First-principles data

Q: What does PET-MAD-S 1.6 (machine-learned potential) give for K₃TiF₇ (P4/mbm)?
A: The bulk modulus is 34 GPa.

Task: estimate the LAK result for LaPb₂TaO₆ (C2/m).
Answer: hole mass (harmonic mean over directions) 0.915 m_e

Task: estimate the r²SCAN result for Sr₂ZrNbO₆ (P4/mmm).
Answer: volume 13.7 Å³/atom

Q: What does WC give for Ni₂Cu₂Al (I4/mmm)?
A: The density of states within about 0.2 eV of the Fermi level is 0.470 states/eV per atom.

Task: estimate the PBEsol result for an atomically thin sheet of VCrCl₆ (uniaxial ΔL/L0 = -0.5% along the in-plane direction orthogonal to a shortest lattice vector).
Answer: largest spin moment on one atom 2.860 μB

Q: What does MACE-MPA-0 (machine-learned potential) give for scheelite-type HfSiO₄?
A: The energy of formation is -3.28 eV/atom.
Experimentally, HfSiO4 (I41/amd) has a formation enthalpy of -2050 kJ/mol (powder, 298 K, drop solution calorimetry).

Q: What does revTPSS give for Hf₃Ti₂MoN₆ (Pm) ((010) biaxial strain, ε = -0.8%)?
A: The density of states within about 0.4 eV of the Fermi level is 0.372 states/eV per atom.

Task: estimate the PET-OMat-S (machine-learned potential) result for anatase TiO2 (I41/amd) (+2% biaxial strain in the (001) plane).
Answer: volume 11.9 Å³/atom
In experiments on unstrained TiO2 (I41/amd), the volume is 11.36 Å³/atom (diffraction).

Q: What does PBE+D3(BJ) give for AuCuSn2 (R-3) (+1% biaxial strain in the (0001) plane)?
A: The density of states within about 0.4 eV of the Fermi level is 0.325 states/eV per atom.

Q: What does mBJ give for YF3 (Fm-3m) (on the lattice of BiF3)?
A: The hole mass (harmonic mean over directions) is 3.903 m_e.

Q: What does PBE give for rock salt ZnO (Fm3̄m) (applied [110]–[001] shear of +4.5%) (remark: without LO-TO splitting)?
A: The top optical phonon is 216 cm-1.
Experimentally, unstrained ZnO (P63mc) has a highest zone-centre phonon of 551.7 cm⁻¹ (single crystal, 10 K, inelastic neutron scattering).

Q: What does RPBE give for a sheet of SnVS4?
A: The net moment is 0.15 μB/atom.

Q: What does PBE+U give for Rb2K4Co2O5 (P42/mnm)?
A: The energy of formation is -1.43 eV/atom.

Task: estimate the SevenNet-0 (machine-learned potential) result for BaPd2SbBi (Pmm2).
Answer: volume 26.2 Å³/atom

Task: estimate the MACE-MPA-0 (machine-learned potential) result for FeCoNi₂ (Pmm2) ((100) biaxial strain, ε = +1.2%).
Answer: volume 11.3 Å³/atom

Q: What does MACE-MPA-0 (machine-learned potential) give for La₂ScTiO₆ (P4/mmm)?
A: The energy of formation is -3.43 eV/atom.

Q: What does PBE give for AgSe (F4̄3m)?
A: The volume is 26.5 Å³/atom.

Q: What does PBE+SOC give for PtIn₂ (Fm3̄m)?
A: The density of states within about 0.2 eV of the Fermi level is 0.405 states/eV per atom and the mean Fermi velocity is 10.44 10⁵ m/s.

Q: What does PBE give for TiSi3C4 (P3m1) (-0.8% biaxial strain in the (0001) plane)?
A: The volume is 11.0 Å³/atom.

Q: What does PBE give for LiPF₆ (R3̄) ((0001) biaxial strain, ε = +1%) (remark: doubtful)?
A: The hole mass (harmonic mean over directions) is 7.443 m_e.

Task: estimate the PBE result for L12 TaCo₃ (Pm3̄m).
Answer: bulk modulus 248 GPa

Q: What does GLLB-SC give for BaCaTi2O6 (Fm-3m) (on the lattice of BaSrTi2O6)?
A: The computed band gap is 3.92 eV.

Task: estimate the PBEsol result for HfTiV₂O₈ (Pm).
Answer: lattice constant a 6.023 Å, lattice constant b 3.782 Å, lattice constant c 8.921 Å, density 3.728 g/cm³, mean distance to the nearest neighbour 1.823 Å and β of the conventional cell 90.65 °

Q: What does PBEsol give for VNbO₄ (I4̄m2) (↑↓↑↓ spin stacking of (001) planes)?
A: The volume is 11.9 Å³/atom.

Q: What does rSCAN give for Ta2AsP (Imm2) (-3% biaxial strain in the (001) plane)?
A: The volume is 16.0 Å³/atom.

Task: estimate the PBE+D3(BJ) result for PbAl2GeO6 (P-3m1).
Answer: energy of formation -1.94 eV/atom

Q: What does PBEsol give for CsAu₃S₂ (P3̄m1)?
A: The hole mass (harmonic mean over directions) is 0.427 m_e, the shear modulus (Hill average) is 5.56 GPa, the Young's modulus (Hill average) is 14.44 GPa, the elastic constant C11 is 24.97 GPa and the elastic constant C12 is 11.84 GPa.

Q: What does LDA give for K₄CuCrS₄ (I222) ((001) biaxial strain, ε = -1%)?
A: The density of states within about 0.2 eV of the Fermi level is 0.446 states/eV per atom, the spin polarisation near the Fermi level is 100 %, the largest spin moment on one atom is 2.936 μB, the energy relative to the unstrained cell is 0.699 meV/atom and the mean in-plane stress, positive in tension is -0.580 GPa.

Q: What does WC give for NiAl₂ (I4/mmm)?
A: The density of states within about 0.2 eV of the Fermi level is 0.266 states/eV per atom and the mean Fermi velocity is 7.917 10⁵ m/s.

Q: What does LDA (VWN) give for Ga2NSb (P3m1)?
A: The mean Fermi velocity is 4.900 10⁵ m/s.

Task: estimate the PBE result for Pb₂Hg₂S₃Se (P3m1) (at 3 GPa).
Answer: computed smallest direct gap 0.431 eV

Q: What does PET-MAD-S 1.6 (machine-learned potential) give for Ge5S2Te3 (I4/mmm)?
A: The lowest optical phonon at the zone centre (negative if imaginary) is -148.0 cm⁻¹.